Compound & Symmetry & System & Functional & Remark & Result & measured \\
\hline
Fe3TiGe8 & #21 & - & PBEsol & doubtful: it includes the strain energy of another functional's geometry & energy of formation -0.16 eV per atom & - \\
GeSc2SeTe3 & Imm2 & +0.8% uniaxial strain along [010] & PBE & - & volume 28.4 Å³ per atom & - \\
germanium difluoride & #62 & - & rev-vdW-DF2 & - & volume 16.0 Å³ per atom & GeF2 (P212121): volume = 16.73 Å³/atom (diffraction) \\
HfSSe & #156 & uniaxially strained by -1.5% along [0001] & LDA & - & volume 21.6 Å³ per atom & - \\
BaLiP & #189 & (0001) biaxial strain, ε = +1.6% & MACE-MPA-0 (machine-learned potential) & without LO-TO splitting & top optical phonon 256 cm⁻¹ & - \\
WTa3C4 & #12 & (001) biaxial strain, ε = +3% & PBE & - & volume 11.5 Å³ per atom & - \\
InNbO4 & Cmmm & +2.4% biaxial strain in the (010) plane & HSE06@PBE & - & computed smallest direct gap 3.900 eV & - \\
niobium nitride & #225 & - & LDA & - & elastic constant C44 87.56 GPa; Poisson's ratio (Hill average) 0.311; longitudinal speed of sound in a polycrystal 7.984 km/s; transverse speed of sound in a polycrystal 4.180 km/s; elastic Debye temperature 637.0 K & C44 = 117 GPa (295 K, neutron scattering), Poisson's ratio = 0.26 (sound velocity), Debye temperature = 363 K (calorimetric, heat capacity); NbN (hexagonal epsilon-NbN, P63/mmc): longitudinal speed of sound = 8.77 km/s (ceramic, 300 K, ultrasonic interferometry), transverse speed of sound = 4.91 km/s (ceramic, 300 K, ultrasonic interferometry) \\
NbZrHfN3 & #164 & ordered, space group P-3m1, 0% unlike pairs & PBE & - & density of states within about 0.4 eV of the Fermi level 0.396 states/eV per atom; energy relative to the P3m1 order 13.73 meV/atom & - \\
Al3CuAg & #8 & - & SCAN & - & computed band gap 0.00 eV & - \\
Mg2Br3I & P3m1 & at 2 GPa & PBE+D3(BJ) & - & lattice constant a 3.836 Å; lattice constant c 12.20 Å; density 4.434 g/cm³; mean distance to the nearest neighbour 2.688 Å; shortest distance from Mg to its first shell of neighbours 2.658 Å; longest distance from Mg to its first shell of neighbours 2.828 Å & - \\
Zr2Sr2P3Cl3 & #38 & - & PBEsol & doubtful & density of states within about 0.2 eV of the Fermi level 0.109 states/eV per atom & - \\